| crystal | space group | observed | theory | remark | result |
|---|---|---|---|---|---|
| double perovskite Ba2EuSbO6 | - | a = 8.489 Å | DFT-LDA | - | unit-cell parameter a 8.396 Å |
| SrCrO4 | P21/c | a = 7.065, b = 7.376, c = 6.741 Å (monazite-type, P21/n setting, powder XRD, on the paper's own axes) | vdW-DF-cx | - | unit-cell parameter a 6.707 Å; lattice parameter b 7.379 Å; lattice constant c 8.579 Å; lattice angle β 126.61 ° |
| strontium peroxide | I4/mmm, #139 | a = 3.567, c = 6.616 Å (tetragonal CaC2 type) | AM05 | - | unit-cell parameter a 3.528 Å; lattice constant c 6.679 Å |
| sillenite-type Bi12GeO20 | - | a = 10.146 Å (body-centred cubic) | SCAN | - | unit-cell parameter a 10.158 Å |
| disodium octaborate | P2_1/c, #14 | - | vdW-DF2 | - | unit-cell parameter a 8.487 Å; lattice parameter b 17.998 Å; lattice constant c 6.592 Å; lattice angle β 96.31 ° |
| thortveitite-type manganese pyrophosphate | C2/m, #12 | a = 6.62, b = 8.578, c = 4.538 Å (powder, 296 K, X-ray diffraction, on the paper's own axes) | r2SCAN+D3 | D3 may have made this false | unit-cell parameter a 6.614 Å; lattice parameter b 8.532 Å; lattice constant c 4.529 Å; lattice angle β 102.64 ° |
| Ag8GeS6 | Pna2_1, #33 | a = 15.149, b = 7.476, c = 10.589 Å (diffraction, on the paper's own axes) | HSEsol | - | unit-cell parameter a 15.012 Å; lattice parameter b 7.414 Å; lattice constant c 10.502 Å |
| hexagonal iron germanide | P6/mmm, #191 | a = 4.998, c = 4.051 Å (single crystal, 293 K, single-crystal X-ray diffraction) | HSE06+D3 | - | unit-cell parameter a 4.996 Å; lattice constant c 4.143 Å |
| strontium magnesium fluoride | P2_1, #4 | - | optB86b-vdW | - | unit-cell parameter a 7.504 Å; lattice parameter b 16.968 Å; lattice constant c 7.822 Å; lattice angle β 104.98 ° |
| Li2EuGeS4 | I-42m, #121 | a = 6.545, c = 7.696 Å | r2SCAN meta-GGA | - | unit-cell parameter a 6.539 Å; lattice constant c 7.691 Å |
| ZnCr2O4 | Fd-3m | a = 8.321 Å (spinel) | RPBE | - | unit-cell parameter a 8.468 Å |
| MgTa2O6 | P42/mnm | a = 4.719, c = 9.2 Å (tri-rutile, powder, diffraction) | revPBE+D3 | - | unit-cell parameter a 4.741 Å; lattice constant c 9.217 Å |
| B1 barium telluride | - | a = 6.99 Å (powder, X-ray diffraction) | optB86b-vdW | - | unit-cell parameter a 6.988 Å |
| AlB2-type vanadium diboride | P6/mmm, #191 | a = 3.006, c = 3.056 Å | HSEsol | - | unit-cell parameter a 2.965 Å; lattice constant c 2.955 Å |
| paraelectric SbSI | Pnma | a = 8.52, b = 4.1, c = 10.13 Å (diffraction, on the paper's own axes) | DFT-LDA | - | unit-cell parameter a 8.294 Å; lattice parameter b 4.014 Å; lattice constant c 9.937 Å |
| potassium chloride | - | a = 6.293 Å (sylvite) | revPBE | - | unit-cell parameter a 6.552 Å |
| B2 TmZn | - | a = 3.516 Å (CsCl type, 298 K) | rVV10 | - | unit-cell parameter a 3.529 Å |
| Tl2CeP2S7 | P2_1/c, #14 | - | vdW-DF3-opt2 | - | unit-cell parameter a 9.110 Å; lattice parameter b 6.702 Å; lattice constant c 20.464 Å; lattice angle β 107.68 ° |
| RbPSe6 | Pca2_1, #29 | a = 11.776, b = 6.858, c = 11.46 Å (293 K, diffraction, on the paper's own axes) | rVV10 | - | unit-cell parameter a 12.033 Å; lattice parameter b 6.825 Å; lattice constant c 11.425 Å |
| pyrite-type manganese diselenide | - | a = 6.43 Å (cubic) | SCAN | - | unit-cell parameter a 6.386 Å |
| pyrochlore neodymium zirconate | - | a = 10.678 Å (pyrochlore) | PBE+D3 | - | unit-cell parameter a 10.703 Å |
| CeOs4P12 | Im-3, #204 | a = 8.063 Å (filled skutterudite, LaFe4P12 type) | OFR2 | - | unit-cell parameter a 8.077 Å |
| iridium(III) sulfide | Pbcn, #60 | - | vdW-DF-cx | - | unit-cell parameter a 8.459 Å; lattice parameter b 6.016 Å; lattice constant c 6.142 Å |
| LaAuSb2 | P4/nmm | a = 4.436, c = 10.432 Å (diffraction) | HSEsol | - | unit-cell parameter a 4.383 Å; lattice constant c 10.553 Å |
| cubic elpasolite Cs2KMnF6 | - | a = 9.067 Å (single crystal, single-crystal X-ray diffraction) | SCAN | - | unit-cell parameter a 8.993 Å |
| hcp rhenium | P6_3/mmc, #194 | a = 2.76, c = 4.45 Å (hcp (A3), 298 K) | DFT (PBEsol) | - | unit-cell parameter a 2.750 Å; lattice constant c 4.443 Å |
| anti-ReO3 copper nitride | - | a = 3.819 Å (anti-ReO3 type, 300 K) | r2SCAN+D4 | - | unit-cell parameter a 3.774 Å |
| LaCu2 | P6/mmm, #191 | a = 4.345, c = 3.819 Å (diffraction) | optB88-vdW | - | unit-cell parameter a 4.336 Å; lattice constant c 3.833 Å |
| Td-tungsten ditelluride | - | a = 6.282, c = 14.07 Å (Td orthorhombic, 300 K, powder XRD, on the paper's own axes) | revPBE | it relaxed far from the starting structure | unit-cell parameter a 3.526 Å; lattice parameter b 6.355 Å; lattice constant c 21.253 Å |
| YNiC2 | Amm2, #38 | a = 3.573, b = 4.508, c = 6.035 Å (orthorhombic CeNiC2-type, Amm2 setting, powder XRD, on the paper's own axes) | r2SCAN0 | - | unit-cell parameter a 3.591 Å; lattice parameter b 4.448 Å; lattice constant c 5.989 Å |
| YAH (yttrium orthoaluminate) | - | a = 3.678, c = 10.52 Å (hexagonal) | HSEsol | - | unit-cell parameter a 3.431 Å; lattice constant c 11.255 Å |
| γ-silver tungstate | Fd-3m, #227 | a = 9.35 Å (powder) | revTPSS | - | unit-cell parameter a 9.336 Å |